Computed values

crystal; symmetry; case; theory; remark; result; measured
CrTi₄; I4/m; +1.5% (001) biaxial strain; CHGNet 0.3.0 (machine-learned potential); -; min. optical phonon freq. at Γ (imag. as negative) 98.13 1/cm; -
ordered Mg₀.₂₅Hg₀.₂₅Zn₀.₅Te; I-42m; -; DFT-PBEsol; -; "elastic stiffness coefficient c33 61.52 GPa; elastic stiffness coefficient c44 22.99 GPa; max. Γ phonon freq. (computed cell) 267.9 1/cm; Hill-averaged Poisson ratio 0.328; aggregate compressional wave velocity V_P 3.381 km s⁻¹; polycrystalline transverse sound velocity 1.711 km s⁻¹"; -
ZnB₂O₄; C2/c; -; DFT-HSE06; -; ΔH_f -2.22 eV per atom; -
ordered K₀.₅Na₁.₅Te; P-4m2; cell parameters taken from KNa₃Se₂; r2SCAN+D4; -; calculated direct band gap 3.169 eV; -
Ni₄ZrTi₂Sb₄; I-42m; -; DFT-HSE06; -; calculated energy band gap 0.96 eV; -
Fe₂Sr₂OSe₂F₂; I4/mmm; under an applied pressure of 12 GPa; PBEsol+DMFT; -; "largest long-lived d-shell local moment in the paramagnetic state 3.763 μB; largest instantaneous d-electron local moment 3.798 μB"; -
Zr5Mo; C2/m; -; DFT-HSE06; -; ΔH_f 0.04 eV per atom; -
Pt5ZnSe; P4/mmm; -; DFT-PBEsol; without LO-TO splitting; highest optical phonon frequency at Γ 196 1/cm; -
Mg3Zn3S2Te3Se; Cm; -1% uniaxial strain along [010]; DFT-r2SCAN; without LO-TO splitting; highest optical phonon frequency at Γ 333 1/cm; -
ordered Ba₀.₂₅Ca₀.₇₅Te; P4/mmm; under an applied pressure of 2 GPa; DFT-HSE06; -; calculated direct band gap 2.058 eV; -
LiRbTeCl₆; P312; -; PET-MAD-S 1.6 (machine-learned potential); -; ΔH_f -1.40 eV per atom; -
ReO3-type ZrCaF₆; -; -; DFT-PBEsol; without LO-TO splitting; highest optical phonon frequency at Γ 627 1/cm; highest zone-centre phonon = 637 cm⁻¹ (powder, 295 K, micro-Raman)
SrScAg2; P4/mmm; -; HSEsol; doubtful: the average over energy may be far from the value at the Fermi level itself, and can even change the other way; density of states N(E) averaged over approximately E_F ± 0.2 eV 0.712 states/eV per atom; -
SnSi₅; I-4m2; -; DFT-HSE06; -; calculated energy band gap 0.81 eV; -
ordered Si₀.₅Ge₀.₅; Cm; -; DFT-r2SCAN; -; V/N 21.4 A^3/atom; -
NbWSiGe; Pmm2; -; r2SCAN+rVV10; doubtful: it includes the strain energy of another functional's geometry; ΔH_f -0.07 eV per atom; -